Q: What does r2SCAN meta-GGA give for CNTi2 in P3m1, no. 156?
A: The lattice constant a is 3.026 Å, the lattice constant c is 14.83 Å, the density is 5.157 g/cm³ and the mean distance to the nearest neighbour is 2.125 Å.

Task: estimate the DFT (PBEsol) result for CV2 in P-3m1, no. 164.
Answer: lattice constant a 2.860 Å, lattice constant c 4.478 Å, density 5.963 g/cm³, mean distance to the nearest neighbour 2.004 Å and mean distance from V to its 3 nearest neighbours 2.004 Å
Measurements on it find a = 2.9, c = 4.587 Å (Mo2C type) and a density of 5.75 g/cm³ (Mo2C type, x-ray).

Q: What does DFT (PBEsol) give for M'-GdO4Ta (+2% (001) biaxial strain)?
A: The lattice constant a is 5.252 Å, the lattice constant b is 5.583 Å, the lattice constant c is 5.258 Å, the density is 8.730 g/cm³, the mean distance to the nearest neighbour is 1.987 Å and the shortest distance from Gd to its first shell of neighbours is 2.294 Å.
Experimentally, GdO4Ta (P2/c) has a = 5.17 Å (on the paper's own axes).

Task: estimate the r2SCAN+D3(BJ) result for N2O2S3 in C2/c, no. 15 (pressurized to 6 GPa).
Answer: lattice constant a 15.44 Å, lattice constant b 4.232 Å, lattice constant c 5.832 Å, density 2.750 g/cm³, mean distance to the nearest neighbour 1.512 Å and shortest distance from S to its first shell of neighbours 1.471 Å
Measurements on N2O2S3 (C2/c) find a = 16.329, b = 4.518 Å (X-ray structure determination, on the paper's own axes).

Task: estimate the r2SCAN meta-GGA result for CrB-type CaSi in Cmcm, no. 63 (uniaxially strained by -3% along [100]).
Answer: lattice constant a 4.409 Å, lattice constant b 10.78 Å, lattice constant c 3.926 Å, density 2.427 g/cm³, mean distance to the nearest neighbour 2.748 Å and shortest distance from Si to its first shell of neighbours 2.446 Å
Experiment gives CaSi (Cmcm) a = 4.59, b = 10.795, c = 3.91 Å (diffraction, on the paper's own axes). Experiment gives unstrained CaSi (orthorhombic, Cmcm) a density of 2.39 g/cm³ (298 K).

Task: estimate the DFT (PBEsol) result for TiSi2-type Al2Ru (pressurized to 4 GPa).
Answer: lattice constant a 4.668 Å, lattice constant b 7.911 Å, lattice constant c 8.720 Å, density 6.396 g/cm³, mean distance to the nearest neighbour 2.551 Å and shortest distance from Ru to its first shell of neighbours 2.551 Å
Measurements on Al2Ru (Fddd) find a = 4.716, b = 8.011, c = 8.788 Å (powder, X-ray Rietveld refinement, on the paper's own axes). Measurements on Al2Ru (Fddd) at ambient pressure find a density of 6.206 g/cm³ (X-ray).

Q: What does HSE06 hybrid DFT give for SnB2TiS6 in R-3 (-0.5% biaxial strain in the (0001) plane)?
A: The lattice constant a is 5.950 Å, the lattice constant c is 19.75 Å, the density is 3.131 g/cm³, the mean distance to the nearest neighbour is 1.979 Å, the shortest distance from S to its first shell of neighbours is 1.810 Å and the longest distance from S to its first shell of neighbours is 1.810 Å.

Task: estimate the r2SCAN meta-GGA result for ordered Sc0.5In0.5N in P3m1, no. 156.
Answer: lattice constant a 3.553 Å, lattice constant c 5.493 Å, density 5.193 g/cm³, mean distance to the nearest neighbour 2.123 Å, shortest distance from In to its first shell of neighbours 2.158 Å and longest distance from In to its first shell of neighbours 2.185 Å